DFT results

InCuO2 (P4mm) / PBE (remark: doubtful) / lattice parameter c 3.294 Å
Na2S (P63/mmc) / PBEsol (remark: doubtful) / lattice parameter c 6.469 Å
β-Si3N4 (P63/m), -2.25% biaxial strain in the (10-10) plane / PBEsol / lattice parameter c 2.846 Å / mass per unit volume 3.270 g/cc / mean NN distance 1.719 Å / minimum first-shell distance around Si 1.715 Å / longest Si–neighbour distance in the first coordination sphere 1.739 Å / perpendicular strain ε_⊥ along the (10-10) normal 1.667 %; vs measured: unstrained Si3N4 (β, P63/m): a = 7.607, c = 2.911 Å, density = 3.1 g/cm³ (ceramic, hot-pressed)
ZnNiMn2 (P4/mmm), +1% uniaxial strain along [100] / PBE / lattice parameter c 6.117 Å / mass per unit volume 7.375 g/cc / mean NN distance 2.553 Å / minimum first-shell distance around Zn 2.629 Å / longest Zn–neighbour distance in the first coordination sphere 3.059 Å / average transverse strain -0.452 %
Mg2Pt (P6222), +1% biaxial strain in the (10-10) plane / r2SCAN / lattice parameter c 13.29 Å / mass per unit volume 7.128 g/cc / mean NN distance 2.727 Å / minimum first-shell distance around Mg 2.697 Å / longest Mg–neighbour distance in the first coordination sphere 3.571 Å / perpendicular strain ε_⊥ along the (10-10) normal -0.725 %
In5P3As2 (I-4m2), -0.5% uniaxial strain along [100] / PBE / lattice parameter c 30.28 Å / mass per unit volume 4.911 g/cc / mean NN distance 2.605 Å / minimum first-shell distance around P 2.591 Å / longest P–neighbour distance in the first coordination sphere 2.597 Å / average transverse strain 0.136 %
Cs6AuCuO2 (P-6m2), -1% biaxial strain in the (0001) plane / PBEsol (remark: doubtful) / lattice parameter c 6.970 Å / perpendicular strain ε_⊥ along the (0001) normal 0.093 %
Tl2Te5 (I4/m), -0.8% biaxial strain in the (110) plane / PBEsol / lattice parameter c 7.324 Å / mass per unit volume 7.540 g/cc / mean NN distance 2.908 Å / minimum first-shell distance around Tl 2.890 Å / longest Tl–neighbour distance in the first coordination sphere 2.894 Å / perpendicular strain ε_⊥ along the (110) normal 0.337 %
Ta2Si (I4/mcm), +1% biaxial strain in the (100) plane / LDA / lattice parameter c 5.059 Å / mass per unit volume 13.79 g/cc / mean NN distance 2.581 Å / minimum first-shell distance around Si 2.529 Å / longest Si–neighbour distance in the first coordination sphere 2.610 Å / perpendicular strain ε_⊥ along the (100) normal -0.971 %; vs measured: unstrained Ta2Si (Al2Cu type, tetragonal, I4/mcm): a = 6.157, c = 5.039 Å; unstrained Ta2Si (C16, I4/mcm): density = 13.5 g/cm³ (calculated from lattice constants)
Ti3Ta3Al2C4 (P3m1), -1% biaxial strain in the (10-10) plane / PBE / lattice parameter c 18.59 Å / mass per unit volume 8.509 g/cc / mean NN distance 2.255 Å / minimum first-shell distance around C 2.076 Å / longest C–neighbour distance in the first coordination sphere 2.219 Å / perpendicular strain ε_⊥ along the (10-10) normal 0.600 %
Pb2CGe (P-4m2) / PBE (remark: doubtful) / lattice parameter c 6.224 Å
HgS (P63mc), -1% biaxial strain in the (10-10) plane / PBEsol / lattice parameter c 13.46 Å / mass per unit volume 7.627 g/cc / mean NN distance 2.540 Å / minimum first-shell distance around S 2.540 Å / longest S–neighbour distance in the first coordination sphere 2.552 Å / perpendicular strain ε_⊥ along the (10-10) normal 1.193 %; vs measured: unstrained HgS (phase not stated): density = 7.73 g/cm³
Ba2RuPbO6 (P4/mmm), +1.2% uniaxial strain along [100] / PBEsol / lattice parameter c 8.390 Å / mass per unit volume 7.647 g/cc / mean NN distance 2.195 Å / minimum first-shell distance around Ba 2.872 Å / longest Ba–neighbour distance in the first coordination sphere 3.060 Å / average transverse strain -0.281 %
GaAgCaSb2 (P3m1), -0.5% biaxial strain in the (10-10) plane / PBEsol / lattice parameter c 7.324 Å / mass per unit volume 5.886 g/cc / mean NN distance 2.796 Å / minimum first-shell distance around Ga 2.679 Å / longest Ga–neighbour distance in the first coordination sphere 2.812 Å / perpendicular strain ε_⊥ along the (10-10) normal 0.603 %
Al4TeSeS2 (P3m1) / PBE+D3(BJ) (remark: doubtful) / lattice parameter c 16.16 Å
Sc2InGaO6 (R3), -2% biaxial strain in the (11-20) plane / PBEsol / lattice parameter c 13.70 Å / mass per unit volume 5.566 g/cc / mean NN distance 2.000 Å / minimum first-shell distance around O 1.937 Å / longest O–neighbour distance in the first coordination sphere 2.291 Å / perpendicular strain ε_⊥ along the (11-20) normal 1.782 %
alpha-Ti (P63/mmc), -2.4% biaxial strain in the (10-10) plane / LDA / lattice parameter c 4.418 Å / mass per unit volume 5.049 g/cc / mean NN distance 2.717 Å / minimum first-shell distance around Ti 2.717 Å / longest Ti–neighbour distance in the first coordination sphere 2.908 Å / perpendicular strain ε_⊥ along the (10-10) normal 2.800 %; vs measured: unstrained Ti (A3 (hcp), P63/mmc): a = 2.95, c = 4.688 Å; unstrained Ti (P63/mmc): density = 4540 kg/m³ (at STP)
Nb2LiNaO6 (R3), -1% biaxial strain in the (10-10) plane / PBE / lattice parameter c 13.86 Å / mass per unit volume 4.461 g/cc / mean NN distance 1.955 Å / minimum first-shell distance around Li 2.179 Å / longest Li–neighbour distance in the first coordination sphere 2.289 Å / perpendicular strain ε_⊥ along the (10-10) normal 0.692 %
WS2 (P63/mmc), -2.4% uniaxial strain along [11-20] / PBE+D3(BJ) / lattice parameter c 12.16 Å / mass per unit volume 8.020 g/cc / mean NN distance 2.396 Å / minimum first-shell distance around W 2.396 Å / longest W–neighbour distance in the first coordination sphere 2.414 Å / average transverse strain 0.392 %; vs measured: unstrained WS2 (2H, P63/mmc): a = 3.153, c = 12.323 Å (X-ray diffraction); unstrained WS2 (P63/mmc): density = 7.6 g/cm³
In3Ga2AlAs6 (P-4m2), +3.6% uniaxial strain along [100] / PBEsol / lattice parameter c 17.34 Å / mass per unit volume 5.151 g/cc / mean NN distance 2.523 Å / minimum first-shell distance around As 2.477 Å / longest As–neighbour distance in the first coordination sphere 2.639 Å / average transverse strain -0.927 %
CuO (P42/mmc), +1.5% biaxial strain in the (100) plane / PBEsol / lattice parameter c 5.202 Å / mass per unit volume 6.023 g/cc / mean NN distance 1.944 Å / minimum first-shell distance around O 1.939 Å / longest O–neighbour distance in the first coordination sphere 1.960 Å / perpendicular strain ε_⊥ along the (100) normal -1.579 %; vs measured: unstrained CuO (monoclinic, C2/c): density = 6.4 g/cm³ (298 K)
Be2LiBO3F2 (R32) / PBEsol (remark: doubtful) / lattice parameter c 14.96 Å
SiO2 (I-4), +1.5% biaxial strain in the (110) plane / PBE / lattice parameter c 5.163 Å / mass per unit volume 1.952 g/cc / mean NN distance 1.624 Å / minimum first-shell distance around O 1.621 Å / longest O–neighbour distance in the first coordination sphere 1.628 Å / perpendicular strain ε_⊥ along the (110) normal -0.209 %; vs measured: unstrained SiO2 (hexagonal quartz-like): density = 2.65 g/cm³
bulk Janus 3R-MoSSe, +3% uniaxial strain along [11-20] / PBE+D3(BJ) / lattice parameter c 18.27 Å / mass per unit volume 6.162 g/cc / mean NN distance 2.436 Å / minimum first-shell distance around S 2.396 Å / longest S–neighbour distance in the first coordination sphere 2.420 Å / average transverse strain -0.694 %
Nb2LaKO6 (P4/mmm), -0.5% biaxial strain in the (100) plane / PBE / lattice parameter c 8.002 Å / mass per unit volume 5.771 g/cc / mean NN distance 2.175 Å / minimum first-shell distance around O 1.991 Å / longest O–neighbour distance in the first coordination sphere 2.048 Å / perpendicular strain ε_⊥ along the (100) normal 0.301 %
Pb3Sn2S2Se3 (R3m), -3% biaxial strain in the (001) plane / PBEsol / lattice parameter c 53.26 Å / mass per unit volume 7.500 g/cc / mean NN distance 2.934 Å / minimum first-shell distance around S 2.852 Å / longest S–neighbour distance in the first coordination sphere 2.951 Å / perpendicular strain ε_⊥ along the (001) normal 3.257 %
HfSiO4 (P-6m2), -2% biaxial strain in the (10-10) plane / r2SCAN / lattice parameter c 9.223 Å / mass per unit volume 3.316 g/cc / mean NN distance 1.685 Å / minimum first-shell distance around O 1.598 Å / longest O–neighbour distance in the first coordination sphere 1.917 Å / perpendicular strain ε_⊥ along the (10-10) normal 2.590 %; vs measured: unstrained HfSiO4 (hafnon, zircon type, I41/amd): density = 7 g/cm³
AlGa2P3 (I-4m2), -0.5% uniaxial strain along [100] / PBEsol / lattice parameter c 16.37 Å / mass per unit volume 3.559 g/cc / mean NN distance 2.355 Å / minimum first-shell distance around P 2.352 Å / longest P–neighbour distance in the first coordination sphere 2.362 Å / average transverse strain 0.122 %
In3BiO6 (R3), -1.2% biaxial strain in the (11-20) plane / PBE / lattice parameter c 14.81 Å / mass per unit volume 7.729 g/cc / mean NN distance 2.177 Å / minimum first-shell distance around Bi 2.320 Å / longest Bi–neighbour distance in the first coordination sphere 2.464 Å / perpendicular strain ε_⊥ along the (11-20) normal 1.139 %
Ga5PSb4 (P4/mmm), at 1.5 GPa / r2SCAN (remark: doubtful) / lattice parameter c 16.44 Å / minimum first-shell distance around Sb 2.994 Å / longest Sb–neighbour distance in the first coordination sphere 3.588 Å
VBiC2 (P63mc) / PBE+D3(BJ) (remark: doubtful) / lattice parameter c 13.63 Å
C40 WSi2, +0.75% biaxial strain in the (10-10) plane / r2SCAN / lattice parameter c 6.661 Å / mass per unit volume 9.836 g/cc / mean NN distance 2.578 Å / minimum first-shell distance around W 2.588 Å / longest W–neighbour distance in the first coordination sphere 2.683 Å / perpendicular strain ε_⊥ along the (10-10) normal -0.361 %; vs measured: unstrained WSi2 (CrSi2 type (C40), P6222): density = 10.12 g/cm³ (X-ray density); unstrained WSi2 (CrSi2 type, hexagonal, P6222): a = 4.614, c = 6.414 Å (300 K)